Calculated properties

Within r2SCAN, anti-CdCl2-type diyttrium carbide (shear strain of +3.6% between the [0001] and [11-20] directions) is found to have an average nearest-neighbor distance of 2.482 angstrom, a d_min(Y–first shell) of 2.482 angstrom and a distance from yttrium to the furthest atom in its first coordination sphere of 2.492 angstrom.
AgPdTi8Zn2 in I4/mmm, #139 (uniaxial strain ε = -0.5% along [001]) was studied in PET-MAD-S 1.6 (machine-learned potential) (remark: doubtful: it relaxed to a cell whose proportions differ from the given one's by over 8%), where its volume per atom equals 16.3 Å3/atom.
Al2SSe3Tl2 in Pm, #6 was studied in PBEsol, where its ΔEf equals -0.68 eV atom⁻¹.
FeInRh2 in Pm-3m, #221 was studied in PBEsol+DMFT, where its max. long-lived d moment (PM state) equals 3.012 Bohr magnetons and its instantaneous d-shell moment (maximum over sites) equals 3.148 Bohr magnetons.
Within r2SCAN, tetragonal zinc phosphide (20 GPa) is found to have a volume per atom of 15.3 Å3/atom. As measured, Zn3P2 (P42/nmc) at ambient pressure has a volume of 18.59 Å³/atom (diffraction).
Cd3PCl3 in Pm (on the lattice of Cd3AsCl3) was studied in HSE06, where its calculated direct band gap equals 2.076 eV, its VRH shear modulus G equals 8.55 GPa, its isotropic Young's modulus in the Voigt–Reuss–Hill (VRH) scheme equals 22.19 GPa, its Voigt-Reuss-Hill Poisson ratio ν_VRH equals 0.298, its longitudinal wave speed cL in a polycrystal equals 2.950 km s⁻¹ and its transverse wave speed cT in a polycrystalline solid equals 1.583 km s⁻¹.
Within SevenNet-l3i5 (machine-learned potential), Al2MnRu3 in P4/mmm, #123 (remark: not the ground state; without LO-TO splitting) is found to have a highest Γ-point phonon frequency of 416 1/cm.
CuNb in P4/nmm, #129 was studied in SevenNet-l3i5 (machine-learned potential) (remark: doubtful: the cell is unstable against strain in DFT), where its elastic constant C44 equals 59.15 GPa and its Voigt-Reuss-Hill Poisson ratio ν_VRH equals 0.383.
Within PBEsol, C8Cr3Hf2Ta3 in P2/m, #10 is found to have a cell length a of 5.363 angstrom, a b-axis length of 3.121 angstrom, a c of 10.01 angstrom, a density ρ of 11.59 g cm⁻³, an average nearest-neighbor distance of 2.137 angstrom and a conventional-cell β of 100.2 deg.
AuPbSb in F-43m, #216 was studied in PBEsol, where its volume per atom equals 26.6 Å3/atom.
Within r2SCAN, TiMoCN in R3m (on the lattice of TiZrCN) is found to have an average nearest-neighbor distance of 2.199 angstrom and an average Mo-site bond length (6 nearest neighbors) of 2.263 angstrom.
TiCr2AlC2 (chromium titanium aluminum carbide) in P63/mmc, #194 (uniaxial ε_[0001] = +2%, ε⊥ = 0) was studied in HISS, where its calculated energy band gap equals 0.00 eV.